{"compound": "BaRh3Ge2", "space_group": "Imma", "method": "r²SCAN, harmonic", "minimum optical phonon frequency at q = 0 (r2SCAN, imaginary given as negative) [cm-1]": 58, "r2SCAN frequency of the highest-lying Γ phonon before the LO-TO correction [cm-1]": 266, "min. cell-doubling phonon freq. (r2SCAN, imaginary as negative) [cm-1]": 6, "r²SCAN minimum phonon frequency (negative if imaginary, otherwise set to 0) [cm-1]": 0, "maximum phonon wavenumber at the r2SCAN level [cm-1]": 274, "centre of gravity of the r²SCAN vibrational density of states [cm-1]": 147}
{"compound": "BaPd3Hg2", "space_group": "P6/mmm", "system": "element: Ba", "method": "r²SCAN, harmonic", "minimum optical phonon frequency at q = 0 (r2SCAN, imaginary given as negative) [cm-1]": -10, "r2SCAN frequency of the highest-lying Γ phonon before the LO-TO correction [cm-1]": 184, "min. cell-doubling phonon freq. (r2SCAN, imaginary as negative) [cm-1]": -12, "r²SCAN minimum phonon frequency (negative if imaginary, otherwise set to 0) [cm-1]": -12, "maximum phonon wavenumber at the r2SCAN level [cm-1]": 192}
{"compound": "orthorhombic Ba5Ga6O14", "space_group": "Cmc21, no. 36", "method": "r²SCAN, harmonic", "minimum optical phonon frequency at q = 0 (r2SCAN, imaginary given as negative) [cm-1]": 3, "r2SCAN frequency of the highest-lying Γ phonon before the LO-TO correction [cm-1]": 749, "min. cell-doubling phonon freq. (r2SCAN, imaginary as negative) [cm-1]": 6, "r²SCAN minimum phonon frequency (negative if imaginary, otherwise set to 0) [cm-1]": 0, "maximum phonon wavenumber at the r2SCAN level [cm-1]": 755, "centre of gravity of the r²SCAN vibrational density of states [cm-1]": 309}
{"compound": "rhombohedral HfTa3C4", "space_group": "R-3m, no. 166", "method": "r²SCAN, harmonic", "minimum optical phonon frequency at q = 0 (r2SCAN, imaginary given as negative) [cm-1]": 98, "r2SCAN frequency of the highest-lying Γ phonon before the LO-TO correction [cm-1]": 695, "min. cell-doubling phonon freq. (r2SCAN, imaginary as negative) [cm-1]": 62, "r²SCAN minimum phonon frequency (negative if imaginary, otherwise set to 0) [cm-1]": 0, "maximum phonon wavenumber at the r2SCAN level [cm-1]": 695, "centre of gravity of the r²SCAN vibrational density of states [cm-1]": 370}
{"compound": "monoclinic YTa3N6", "space_group": "P21/m, no. 11", "method": "r²SCAN+rVV10, harmonic", "minimum optical phonon frequency at q = 0 (r2SCAN, imaginary given as negative) [cm-1]": 29, "r2SCAN frequency of the highest-lying Γ phonon before the LO-TO correction [cm-1]": 814, "min. cell-doubling phonon freq. (r2SCAN, imaginary as negative) [cm-1]": 17, "r²SCAN minimum phonon frequency (negative if imaginary, otherwise set to 0) [cm-1]": 0, "maximum phonon wavenumber at the r2SCAN level [cm-1]": 816, "centre of gravity of the r²SCAN vibrational density of states [cm-1]": 386}
{"compound": "HfSnO4", "space_group": "P2/c", "method": "r²SCAN, harmonic", "minimum optical phonon frequency at q = 0 (r2SCAN, imaginary given as negative) [cm-1]": 117, "r2SCAN frequency of the highest-lying Γ phonon before the LO-TO correction [cm-1]": 761, "min. cell-doubling phonon freq. (r2SCAN, imaginary as negative) [cm-1]": 65, "r²SCAN minimum phonon frequency (negative if imaginary, otherwise set to 0) [cm-1]": 0, "maximum phonon wavenumber at the r2SCAN level [cm-1]": 763, "centre of gravity of the r²SCAN vibrational density of states [cm-1]": 369}
{"compound": "cubic Sc3ZnO", "space_group": "Pm-3m, no. 221", "method": "r²SCAN, harmonic", "minimum optical phonon frequency at q = 0 (r2SCAN, imaginary given as negative) [cm-1]": 144, "r2SCAN frequency of the highest-lying Γ phonon before the LO-TO correction [cm-1]": 506, "min. cell-doubling phonon freq. (r2SCAN, imaginary as negative) [cm-1]": 32, "r²SCAN minimum phonon frequency (negative if imaginary, otherwise set to 0) [cm-1]": 0, "maximum phonon wavenumber at the r2SCAN level [cm-1]": 506, "centre of gravity of the r²SCAN vibrational density of states [cm-1]": 242}
{"compound": "Ca7ZnSc16Se32", "space_group": "C2/m", "method": "r²SCAN, harmonic", "minimum optical phonon frequency at q = 0 (r2SCAN, imaginary given as negative) [cm-1]": -61, "r2SCAN frequency of the highest-lying Γ phonon before the LO-TO correction [cm-1]": 299, "min. cell-doubling phonon freq. (r2SCAN, imaginary as negative) [cm-1]": -42, "r²SCAN minimum phonon frequency (negative if imaginary, otherwise set to 0) [cm-1]": -61, "maximum phonon wavenumber at the r2SCAN level [cm-1]": 313}
{"compound": "tetragonal tungsten bronze Ba3Nb5O15", "method": "r²SCAN, harmonic", "minimum optical phonon frequency at q = 0 (r2SCAN, imaginary given as negative) [cm-1]": -62, "r2SCAN frequency of the highest-lying Γ phonon before the LO-TO correction [cm-1]": 810, "min. cell-doubling phonon freq. (r2SCAN, imaginary as negative) [cm-1]": -62, "r²SCAN minimum phonon frequency (negative if imaginary, otherwise set to 0) [cm-1]": -62, "maximum phonon wavenumber at the r2SCAN level [cm-1]": 865}
{"compound": "rhombohedral SrGe(BO3)2", "space_group": "R-3, no. 148", "method": "r²SCAN, harmonic", "minimum optical phonon frequency at q = 0 (r2SCAN, imaginary given as negative) [cm-1]": 130, "r2SCAN frequency of the highest-lying Γ phonon before the LO-TO correction [cm-1]": 1245, "min. cell-doubling phonon freq. (r2SCAN, imaginary as negative) [cm-1]": 81, "r²SCAN minimum phonon frequency (negative if imaginary, otherwise set to 0) [cm-1]": 0, "maximum phonon wavenumber at the r2SCAN level [cm-1]": 1405, "centre of gravity of the r²SCAN vibrational density of states [cm-1]": 540}
{"compound": "tetragonal Zr5ZnSb2", "space_group": "I4/mcm, no. 140", "method": "r²SCAN, harmonic", "minimum optical phonon frequency at q = 0 (r2SCAN, imaginary given as negative) [cm-1]": 74, "r2SCAN frequency of the highest-lying Γ phonon before the LO-TO correction [cm-1]": 271, "min. cell-doubling phonon freq. (r2SCAN, imaginary as negative) [cm-1]": 46, "r²SCAN minimum phonon frequency (negative if imaginary, otherwise set to 0) [cm-1]": 0, "maximum phonon wavenumber at the r2SCAN level [cm-1]": 272, "centre of gravity of the r²SCAN vibrational density of states [cm-1]": 149}
{"compound": "hexagonal Al5C3N", "space_group": "P63/mmc, no. 194", "method": "r²SCAN, harmonic", "minimum optical phonon frequency at q = 0 (r2SCAN, imaginary given as negative) [cm-1]": 91, "r2SCAN frequency of the highest-lying Γ phonon before the LO-TO correction [cm-1]": 860, "min. cell-doubling phonon freq. (r2SCAN, imaginary as negative) [cm-1]": 52, "r²SCAN minimum phonon frequency (negative if imaginary, otherwise set to 0) [cm-1]": 0, "maximum phonon wavenumber at the r2SCAN level [cm-1]": 893, "centre of gravity of the r²SCAN vibrational density of states [cm-1]": 481, "lab value": "Al5C3N (P63mc): highest zone-centre phonon 855 cm⁻¹ (powder, Raman backscattering)"}